Calculated properties

## B2 PdCu
HSE06 results
volume: 13.5 Å³ per atom
expt.: volume 13.34 Å³/atom (diffraction)

## Ge2AsP (Aem2), 4 + 4 superlattice
r²SCAN results
volume: 19.1 Å³ per atom

## Ti₄Ni₃Pt₃ (Amm2), 1/1 SL
PBEsol results
volume: 14.0 Å³ per atom

## ZrPdCuIn (P4₂/mmc)
MACE-MPA-0 (machine-learned potential) results
volume: 17.6 Å³ per atom

## CsCdBr3 (P63/mmc)
PBEsol results
volume: 33.8 Å³ per atom
expt.: CsCdBr3 (P63mc): volume 34.87 Å³/atom (293 K, diffraction)

## MgSnN2 (Cm)
PBEsol results
volume: 14.0 Å³ per atom

## AlGaN₂ (R3m), 1/1 SL
HSE06 results
volume: 10.9 Å³ per atom

## CoCu₂Al₂ (Imm2)
r²SCAN results
volume: 12.3 Å³ per atom

## V₂Ru₃Ir₃ (R3̄m), 1/1 SL
MACE-MPA-0 (machine-learned potential) results
volume: 14.0 Å³ per atom

## HfTiAs (Cmm2), 2/2 SL
PET-OMAD-S (machine-learned potential) results
volume: 17.2 Å³ per atom

## SrCaPd₄Al₂ (P2₁/m), 2/2 SL
r²SCAN results
volume: 21.1 Å³ per atom

## mercury indium sulfide (I4̄)
PET-OMat-S (machine-learned potential) results
volume: 27.2 Å³ per atom
expt.: HgIn2S4 (Fd-3m): volume 22.57 Å³/atom (diffraction)

## BaCuSb (P6₃/mmc)
revPBE0 results
volume: 30.0 Å³ per atom

## Ti₄CO₂N (P4/mmm), 1/1 SL
PBEsol results
volume: 9.5 Å³ per atom

## YCu2Ni2In (Imm2), 1 + 1 superlattice
PET-OMat-S (machine-learned potential) results
volume: 15.1 Å³ per atom

## Rb₂MnBr₂Cl₂ (Cmm2), 2/2 SL
PET-OMat-S (machine-learned potential) results
remark: not the ground state
volume: 33.3 Å³ per atom

## Mn₆CoNi (P6̄m2), 2/2 SL
MACE-MPA-0 (machine-learned potential) results
volume: 10.9 Å³ per atom

## CaCuAuSn₂ (P2/m), 1/1 SL
PBEsol results
volume: 22.4 Å³ per atom

## Cs₂LaReN₄ (I4̄)
r²SCAN results
volume: 23.3 Å³ per atom

## ZrNbCN (Pmma)
SevenNet-0 (machine-learned potential) results
volume: 11.9 Å³ per atom

## NiIrGe2 (P21/c), 2 + 2 superlattice
r²SCAN results
volume: 14.5 Å³ per atom

## barium disilicide (P6/mmm)
rSCAN results
volume: 25.2 Å³ per atom
expt.: volume 26.87 Å³/atom (diffraction)

## AgAu (P4/mmm), 3/3 SL
LDA results
volume: 16.6 Å³ per atom

## Ag2Au2SnGeO4 (P-1), 2 + 2 superlattice
SevenNet-l3i5 (machine-learned potential) results
volume: 16.5 Å³ per atom

## Re₂S₂TeSe (P4̄m2), 2/2 SL
PET-MAD-S 1.6 (machine-learned potential) results
volume: 20.1 Å³ per atom

## NiPt2Zn (P4/mmm)
PET-OMat-S (machine-learned potential) results
volume: 13.9 Å³ per atom

## Nb₃Zn (Pm3̄n)
PBEsol results
volume: 16.6 Å³ per atom

## NiSnSb₂ (P3m1)
PBEsol results
volume: 27.4 Å³ per atom

## tetragonal BaO2 (I4/mmm)
BEEF-vdW results
volume: 17.3 Å³ per atom
expt.: volume 16.33 Å³/atom (diffraction)

## niobium diarsenide (C2/m)
PBEsol results
volume: 17.7 Å³ per atom
expt.: volume 18.01 Å³/atom (295 K, diffraction)

## SrCuP (P6̄m2)
optB86b-vdW results
volume: 20.6 Å³ per atom

## Rb₂CuP (Cmcm)
r²SCAN results
volume: 29.2 Å³ per atom